- TaNbW2CN3 [P4mm, tetragonal]: revTPSS (remark: doubtful: it includes the strain energy of another functional's geometry) ΔH_mix relative to TaNb3CN3 (P4mm) and TaW3CN3 (P4mm) -4.952 meV/atom
- KLaTi2O6 [Amm2, orthorhombic], neutral titanium-site vacancy, 40 atoms/cell: PBEsol (remark: doubtful: the moment doesn't fit the electron count, so bands are partly filled on this k-mesh) M_tot per cell 3.778 μ_B, maximum atom-resolved spin moment 0.718 μ_B
- InHF2 [P4/mmm, tetragonal], substitutional oxygen impurity at the fluorine site, with 6.25% oxygen: PBE unit cell dimension a 4.274 Å, c-axis lattice parameter 3.713 Å, average of the 2 shortest interatomic distances from the doping site 2.148 Å, relative change in mean atomic volume 0.418 %
- alpha-quartz silica: PBEsol average volume per atom 13 A^3/atom [experimental value: volume 12.58 Å³/atom (diffraction)]
- ordered CdS0.5Se0.5 [P3m1, trigonal], substitutional arsenic impurity at the selenium site (site 1 of 3), 1 of 9 replaced: r2SCAN substitution energy E_sub 2.2 eV
- 1T-platinum diselenide: LDA (remark: doubtful: it includes the strain energy of another functional's geometry) formation energy per atom -0.3 eV atom⁻¹
- Ir2Al9 [P21/c], (001) surface, 13.1 Å film: RPBE DOS within ~0.2 eV of E_F 0.342 states/eV per atom
- RuIrO4 [P-421m, tetragonal]: MACE-MPA-0 (machine-learned potential) (remark: without LO-TO splitting) maximum zone-center phonon frequency (no LO-TO splitting) 626 cm-1
- SrPbZr2O6 [P4mm, tetragonal]: PBE computed band-gap energy 3.3 eV
- (100) ordered Ta0.25Nb0.75S2 surface [Cmmm, orthorhombic], 12.7 Å thick film: r2SCAN surface energy per unit area 0.4 J m⁻²
- In6P2SbAs3 [Pm, monoclinic]: r2SCAN ρ 5.313 g/cm^3, average nearest-neighbor distance ⟨d_NN⟩ 2.616 Å, unit cell dimension a 6.104 Å, b-axis lattice constant 4.323 Å, c-axis lattice parameter 13.00 Å, β angle of the conventional unit cell 90.02 deg
- BiSbBr6 [C2, monoclinic]: SevenNet-0+D3(BJ) (machine-learned potential) polycrystalline shear modulus in the Voigt-Reuss-Hill approximation 4.69 GPa, Hill-averaged Young's modulus 12.19 GPa, largest normal-mode wavenumber at the simulation cell's Brillouin-zone center 153.2 cm-1, ΔH_mix relative to BiBr3 (C2/m) and SbBr3 (C2/m) 0.136 meV/atom, ν_H 0.301
- (010) PtCuSn2 surface [Pnnm, orthorhombic], 10.5 Å thick film: PBEsol DOS within ~0.2 eV of E_F 0.565 states/eV per atom
- rhombohedral antimony selenide [R-3m, rhombohedral], ultrathin sheet, 3 ML: PBE+D3(BJ) (remark: doubtful: the gap is so narrow that the bands may be crossed or inverted) computed band-gap energy 0.1 eV [experimental value: bulk Sb2Se3 (phase not stated): band gap 1.2 eV (direct, approximate)]
- MnTiI6 [R3, rhombohedral], ultrathin sheet, 2 ML: LDA magnetization M 0.6 μB per atom
- Mg3Au [P63/mmc, hexagonal]: r²SCAN+rVV10 computed band-gap energy 0.0 eV
- Si3CGe2 [P3m1], neutral C-on-Ge antisite (site 1 of 2), 24-atom cell, from the pure elements: r2SCAN (remark: doubtful: it includes the strain energy of another functional's geometry) E_f 0.2 eV
- Cu3Au-type PdAu3, neutral palladium antisite on the gold site, supercell of 32 atoms, under gold-rich conditions: PBEsol E_f 0.3 eV
- Se3S [Im-3m, cubic]: PBEsol DOS within ~0.4 eV of E_F 0.495 states/eV per atom, polycrystalline shear modulus in the Voigt-Reuss-Hill approximation 11.80 GPa, Hill-averaged Young's modulus 33.85 GPa, ν_H 0.434
- TiO2 (titanium dioxide) [Pnma, orthorhombic], (001) slab, 18.0 Å thick film: HSE06 ionisation energy 7.6 eV [experimental value: TiO2 (P42/mnm): ionisation energy 7.57 eV (single crystal, (001) face, UPS work function plus XPS valence-band edge)]
- Bi4Sb2Te3S6, ultrathin sheet: BLYP (remark: doubtful: it includes the strain energy of another functional's geometry) formation energy per atom -0.2 eV atom⁻¹
- MgGeN2 [R3m], (11-20) surface, 4.8 Å film: PET-OMat-S (machine-learned potential) surface energy per unit area 1.3 J m⁻²
- (010) Sc4AlInN6 surface [Cmmm, orthorhombic], 20.2 Å thick film: RPBE computed smallest valence-to-conduction band gap at the same k-point 0.463 eV
- zinc-blende gallium bismuthide [F-43m, cubic], neutral bismuth-site vacancy, supercell of 32 atoms, under gallium-rich conditions: AM05 (remark: doubtful: it includes the strain energy of another functional's geometry) E_f 2.1 eV
- (11-20) MgZn2O3 surface [P3m1, trigonal], 8.1 Å thick film: PBEsol average nearest-neighbor distance ⟨d_NN⟩ 1.917 Å, geometric slab thickness excluding atomic radii 6.500 Å, minimum nearest-neighbour distance 1.846 Å
- MgSn2O3 [P21/m, monoclinic]: PBE unit cell dimension a 6.449 Å, b-axis lattice constant 3.985 Å, c-axis lattice parameter 8.885 Å, ρ 4.516 g/cm^3, average nearest-neighbor distance ⟨d_NN⟩ 2.103 Å, β angle of the conventional unit cell 94.01 deg
- RuCoNiPt2Al5 [Amm2, orthorhombic]: PBE ρ 9.244 g/cm^3, average nearest-neighbor distance ⟨d_NN⟩ 2.548 Å, unit cell dimension a 3.110 Å, b-axis lattice constant 4.151 Å, c-axis lattice parameter 20.70 Å, average nearest-neighbor distance around Ni (CN = 14) 2.740 Å
- (11-20) TiSiC2 surface [P3m1, trigonal], 6.4 Å thick film: vdW-DF-C09 electron affinity (EA) 3.3 eV
- (001) ordered Sn0.5Si0.5O2 surface [P21, monoclinic], 9.4 Å thick film: HSE06@PBE computed smallest valence-to-conduction band gap at the same k-point 4.300 eV
- ordered WGe0.5Si1.5 [P2/m, monoclinic]: WC DOS within ~0.4 eV of E_F 0.157 states/eV per atom
- HfTaSe4 [P2/m, monoclinic], ultrathin sheet, 3 ML: vdW-DF-cx cleavage energy 0.4 J m⁻²
- NiFe [Cmmm, orthorhombic], substitutional ruthenium impurity at the iron site (site 1 of 2), 1 of 18 replaced: PBE unit cell dimension a 3.598 Å, b-axis lattice constant 10.76 Å, c-axis lattice parameter 3.547 Å, average of the 12 shortest interatomic distances from the doping site 2.546 Å, relative change in mean atomic volume 0.678 %